Simulation summary

[the learned potential PET-MAD, at its own relaxed structure and not DFT's] HfZr₂Te₃S₂ (R-3m, rhombohedral): MLIP-relaxed volume = 26.59 Å³ per atom, MLIP formation energy (MLIP-relaxed structures) = -1.374 eV/atom, ML-potential decomposition energy (negative if stable, all structures relaxed with the same potential) = 30 meV/atom
[r2SCAN] Fe₂CuBe₃ (C2/m, monoclinic): formation energy from the elements = -0.03 eV/atom
[r2SCAN] HfV₂H₄ (I4₁/a, tetragonal): formation energy from the elements = -0.35 eV/atom
[r²SCAN+U+rVV10] Mn4NBr5 (P-3m1): max. atomic moment = 4.54 μB, magnetic polarization J = 0.00 T
[r2SCAN] Cs₃LaF₆ (Fm-3m, cubic): crystal density = 4.04 g/cm^3, formation energy with respect to competing phases = 84 meV/atom, cohesive energy Ec = 4.58 eV/atom
[PBE0] LiLuO₂ (I4₁/amd, tetragonal): formation energy from the elements = -3.03 eV/atom
[r2SCAN] Cs5AuSn4 (Cm): cell volume per atom = 54.0 Å³ per atom
[PBEsol] SrPr3IrP3 (R-3m) (remark: 4f moments left out): magnetization M = 0.00 μB per atom
[HSE06] barium hexafluoroplumbate (R-3, rhombohedral): calculated band-gap energy = 5.36 eV
[r2SCAN] Ni2TaGa (I4/mmm), no spin: crystal density = 11.67 g/cm^3, cohesive energy Ec = 5.31 eV/atom, D(EF) = 0.646 per eV per atom
[r²SCAN+U] perovskite CaMoO₃: crystal density = 5.09 g/cm^3; vs expt.: density 5.171 g/cm³ (perovskite type, X-ray cell volume)
[r2SCAN] Ba₂AgAuBi₂ (Pmmn, orthorhombic): calculated band-gap energy = 0.00 eV
[an optimally tuned hybrid (PBE-based, with a spin-orbit correction)] SrLaNI2 (C2/m): calculated Eg^dir − Eg (optimally tuned hybrid) = 0.09 eV
[r²SCAN+U+V] RbCuCoF₆ (Cc, monoclinic), element: Co: mean U_LR (r2SCAN) = 4.83 eV, mean linear-response V (metal–ligand, r2SCAN) = 0.99 eV
[HSE06] TmAgTe₂ (P6₃mc, hexagonal) (remark: 4f levels left out): calculated minimum vertical gap between the valence and conduction bands = 2.54 eV
[r2SCAN] sodium monouranate (Cmmm, orthorhombic): cell volume per atom = 16.1 Å³ per atom; vs expt.: Na2UO4 (Pccn): volume 14.49 Å³/atom (diffraction)
[r2SCAN] Ag3P11 (Cm): crystal density = 3.84 g/cm^3, formation energy with respect to competing phases = -6 meV/atom, cohesive energy Ec = 3.33 eV/atom; vs expt.: density 3.88 g/cm³ (monoclinic, X-ray density, X-ray diffraction)
[PBE] BaMnCrF₇ (Imma, orthorhombic): calculated band-gap energy = 1.95 eV
[r²SCAN+rVV10] orthorhombic lead(II) oxide: cell volume per atom = 19.2 Å³ per atom; vs expt.: volume 19.22 Å³/atom (diffraction)
[r2SCAN] AuIn₂ (R-3m, rhombohedral): formation energy from the elements = -0.18 eV/atom; vs expt.: AuIn2 (Fm-3m): formation enthalpy -18 kcal/mol, or -0.26 eV/atom (298.15 K)
[rev-vdW-DF2] zinc germanium arsenide (Pm, monoclinic): cell volume per atom = 23.0 Å³ per atom; vs expt.: ZnGeAs2 (I-42d): volume 22.40 Å³/atom (diffraction)
[HSE06] beta-MgCl2 (P-3m1): calculated band-gap energy = 6.92 eV; vs expt.: MgCl2 (R-3m): band gap 9.2 eV
[the Wannier-Mott model (on r²SCAN's masses and permittivity)] Th2N2Se (P-3m1): Eb (Wannier-Mott) = 0.074 eV, Wannier-Mott exciton radius = 13.2 angstrom
[PBE force theorem, Monte Carlo] Heusler TiMnCo₂, transition: Curie: TC from force-theorem Jij = 967 K
[r²SCAN+rVV10] RbBiSnSe₃ (R3m, rhombohedral): crystal density = 5.93 g/cm^3, cohesive energy Ec = 3.23 eV/atom
[r²SCANh] beryllium silicon nitride (Pm, monoclinic): formation energy from the elements = -1.42 eV/atom
[PBE] La3Cr2Ta2O12 (P1): magnetization M = 0.26 μB per atom
[r²SCAN+rVV10] ThOsI (P-3m1, trigonal): cell volume per atom = 31.1 Å³ per atom
[r²SCAN+rVV10] hexagonal GST: crystal density = 6.32 g/cm^3, formation energy with respect to competing phases = 20 meV/atom, cohesive energy Ec = 3.00 eV/atom; vs expt.: density 6.35 g/cm³ (trigonal, single crystal, X-ray density)
[r2SCAN] Ba2EuSbO6 (R-3): calculated minimum vertical gap between the valence and conduction bands = 0.54 eV
[r2SCAN] CuP2 (P21/c): cell volume per atom = 16.0 Å³ per atom; vs expt.: volume 16.14 Å³/atom (diffraction)
[PBE] Mn2Fe3Ge2 (R3m): max. atomic moment = 2.53 μB, magnetic polarization J = 0.02 T, Fermi-level spin polarization magnitude = 17 %, energetic preference for ferromagnetism over the lowest-lying alternative ordering = -6 meV per magnetic atom